Crystal; Symmetry; Method; Computed band-gap energy [eV]; experimental value
C₁₅H₁₅F₂NO₃; P-1; HSE06; 3.76; -
HfPt5Ge; P4/mmm; HSE06; 0.00; -
barium indium selenide BaIn₂Se₄; Fddd; r²SCAN+rVV10; 2.22; band gap = 2.62 eV (single crystal, 11 K, optical energy gap)
potassium cobalt iridium chloride KCoIrCl₆; C2; HSE06; 3.49; -
MgGeSe₃; P2₁/m; HSE06; 1.38; -
sodium iron oxide Na₄FeO₄; P-1; HSE06; 2.46; -
manganese titanium sulfide Mn₃TiS₆; R3; HSE06; 0.00; -
Na2YbMoO4(PO4); Ibca; HSE06; 4.99; -